## orthorhombic Hg$_8$Cd$_{23}$OsTe$_{32}$ (mercury cadmium osmium telluride) (P222)
r2SCAN+rVV10 results
calculated band gap: 0.14 eV

## triclinic Sr$_{15}$Cu$_8$MgIr$_8$O$_{48}$ (P1)
PBEsol results
calculated band gap: 0.00 eV

## tetragonal KAg$_3$Ga$_{20}$S$_{32}$ (potassium silver gallium sulfide) (I$\bar{4}$2m)
HSE06 results
calculated band gap: 2.39 eV

## rhombohedral Ra$_2$Pb(AsO$_4$)$_2$ (R$\bar{3}$m)
HSE06 with spin-orbit coupling results
calculated band gap: 4.86 eV

## tetragonal LaPd$_4$P$_2$ (lanthanum palladium phosphide) (P4$_2$/mnm)
r2SCAN results
calculated band gap: 0.00 eV

## Pr5Ge2Te2 (Cmce)
r2SCAN+rVV10 results
remark: 4f levels left out
calculated band gap: 0.00 eV

## Rb2AgNbSe4 (Fddd)
DD-RSH-CAM with spin-orbit coupling results
calculated band gap: 3.43 eV

## monoclinic Cu$_3$AsSe$_3$S (Cm)
HSE06 results
calculated band gap: 0.52 eV

## Hf2(CN2)N2 (P-3m1)
HSE06 results
calculated band gap: 3.55 eV

## HfAu2 (I4/mmm)
PBEsol results
calculated band gap: 0.00 eV

## monoclinic BaZnGaF$_7$ (barium zinc gallium fluoride) (P2$_1$/c)
DD-r2SCANH with spin-orbit coupling results
calculated band gap: 10.75 eV

## Zn2SiO4 (R-3)
r2SCANh results
calculated band gap: 4.48 eV
measured: band gap 5.4 eV (willemite)

## monoclinic Gd$_2$MoO$_6$ (gadolinium molybdenum oxide) (C2/c)
HSE06 results
calculated band gap: 3.46 eV
measured: band gap 3.28 eV (powder, absorption edge from reflection spectrum)

## tetragonal BaGa$_2$Te$_4$ (barium gallium telluride) (I422)
HSE06 results
calculated band gap: 1.24 eV

## Ba(BrO3)2 (Fdd2)
HSE06 results
calculated band gap: 6.07 eV

## cubic AgCdSb (silver cadmium antimonide) (F$\bar{4}$3m)
HSE06 results
calculated band gap: 0.00 eV

## trigonal BaCd$_2$Cl$_6$ (barium cadmium chloride) (P$\bar{3}$1m)
HSE06 results
calculated band gap: 5.41 eV

## CuIn7Ga8Al16O48 (C2)
HSE06 results
calculated band gap: 1.52 eV

## Sb4Se3S3 (P21/m)
DD-r2SCANH with spin-orbit coupling results
calculated band gap: 1.48 eV
measured: Sb4Se3S3 (alloy, Pnma): band gap 1.33 eV (nanostructure, optical absorption)

## rhombohedral SrCeN$_2$ (strontium cerium nitride) (R$\bar{3}$m), start: r²SCAN
GW (G0W0@r2SCAN) results
calculated band gap: 1.60 eV

## tetragonal RbLiSe (rubidium lithium selenide) (P4/nmm)
r2SCAN results
calculated band gap: 2.96 eV

## monoclinic Ca$_4$Al$_2$Si$_2$O$_{11}$ (C2)
HSE06 results
calculated band gap: 6.62 eV

## orthorhombic SrGaP (strontium gallium phosphide) (Pnma)
HSE06 results
calculated band gap: 0.00 eV

## LiCa7Si8Te8O48 (P1)
r2SCANh results
calculated band gap: 1.46 eV